{"formula": "niobium hemicarbide (Nb2C)", "sg": "Pbcn", "case": "chromium substitutional on niobium, 1 in 16", "xc": "rev-vdW-DF2", "density of states within about 0.4 eV of the Fermi level [states/eV per atom]": 0.541}
{"formula": "TiMo2TaSe8", "sg": "Pmm2", "case": "Bi substituting for Mo (site 2 of 2), 1 in 8", "xc": "r2SCAN+rVV10", "lattice constant a [Å]": 3.429, "lattice constant b [Å]": 12.92, "lattice constant c [Å]": 5.954, "mean distance from the doped site to its 6 nearest neighbours [Å]": 2.830, "change in volume per atom [%]": 2.805}
{"formula": "LaAlTa2O8", "sg": "Cm", "case": "fluorine substitutional on oxygen (site 4 of 8), 12.5% F", "xc": "HSE06", "theoretical widest gap near the Fermi level [eV]": 4.508, "theoretical gap between filled and empty levels [eV]": 0.000}
{"formula": "Ta2WMo6", "sg": "C2/m", "xc": "r2SCAN+SOC", "density of states within about 0.2 eV of the Fermi level [states/eV per atom]": 0.460}
{"formula": "PtB", "sg": "P-3m1", "case": "(11-20) surface, 6.1 Å film", "xc": "HSE06", "density of states within about 0.2 eV of the Fermi level [states/eV per atom]": 0.182}
{"formula": "Y6Se2S3", "sg": "C2/m", "case": "hafnium substitutional on yttrium (next to 6 S), 1 in 18", "xc": "r²SCAN", "lattice constant a [Å]": 6.762, "lattice constant b [Å]": 3.907, "lattice constant c [Å]": 19.55, "mean distance from the doped site to its 6 nearest neighbours [Å]": 2.660, "change in volume per atom [%]": -1.258}
{"formula": "Ga2Al3As3Sb2", "sg": "I-4m2", "xc": "PET-OMat-S+D3(BJ) (machine-learned potential)", "volume [Å³ per atom]": 25.3}
{"formula": "CoAsTe", "sg": "P213", "case": "(001) surface, 5.9 Å film", "xc": "MACE-MPA-0 (machine-learned potential)", "surface energy [J/m²]": 0.60}
{"formula": "Ag2Sn", "sg": "I4/mmm", "case": "(100) surface, 7.3 Å film", "xc": "PBEsol+D3", "work function [eV]": 4.33}
{"formula": "Ni6AgS8", "sg": "R-3", "case": "neutral sulfur interstitial, 30-atom cell", "xc": "GGA-PBEsol", "density of states within about 0.4 eV of the Fermi level [states/eV per atom]": 0.562}
{"formula": "HfZrS2Te2", "case": "neutral Hf-on-Te antisite (next to 1 Hf and 2 Zr) in a sheet, 36-atom cell", "xc": "r2SCAN+rVV10", "remark": "doubtful", "work function [eV]": 4.58}
{"formula": "Ru3Ge7", "sg": "Im-3m", "case": "neutral vacant germanium site (7-fold site), 40-atom cell", "xc": "HSE06", "density of states within about 0.4 eV of the Fermi level [states/eV per atom]": 0.291}
{"formula": "FeZn2", "sg": "I41/amd", "xc": "HSE06", "theoretical band gap [eV]": 0.00}
{"formula": "Ga3AlN3P", "sg": "Pm", "case": "silicon substitutional on nitrogen (site 1 of 3), 1 in 12", "xc": "HSE06", "remark": "doubtful: it includes the strain energy of another functional's geometry", "substitution energy [eV]": 4.04}
{"formula": "ErRu2Si2", "sg": "I4/mmm", "xc": "GGA-PBEsol", "volume [Å³ per atom]": 16.2, "experiment": "volume 15.91 Å³/atom (diffraction)"}
{"formula": "IrAl3", "sg": "P63/mmc", "case": "tin substitutional on iridium, 25% Sn", "xc": "optB88-vdW", "density of states within about 0.4 eV of the Fermi level [states/eV per atom]": 0.231}
{"formula": "Zr4CN3", "sg": "P4/mmm", "case": "(110) surface, 4.6 Å film", "xc": "MVS", "work function [eV]": 2.18}
{"formula": "Mn2Fe2Co2SnSi", "sg": "P-4m2", "xc": "GGA-PBEsol", "net moment [μB per atom]": 1.06}
{"formula": "PtAuBi2", "sg": "R-3m", "xc": "r²SCAN", "energy of formation [eV per atom]": -0.09}
{"formula": "Sr3Zn11", "sg": "Immm", "xc": "MACE-MPA-0 (machine-learned potential)", "bulk modulus [GPa]": 43}
{"formula": "Pd2AgSn", "sg": "Fm-3m", "case": "(110) surface, 4.5 Å film", "xc": "rev-vdW-DF2", "remark": "doubtful: it includes the strain energy of another functional's geometry", "surface energy [J/m²]": 1.02}
{"formula": "Ba2SrCaP2O", "sg": "Immm", "xc": "r²SCAN", "mean electron mass [electron masses]": 0.26}
{"formula": "Mg2SeI2", "sg": "R-3m", "case": "two-dimensional crystal, 2 layers", "xc": "rMS-RPBEl", "mean electron mass [electron masses]": 0.31}
{"formula": "W4Se5Te3", "sg": "P3m1", "xc": "MACE-MPA-0+D3(BJ) (machine-learned potential)", "energy of formation [eV per atom]": -0.38}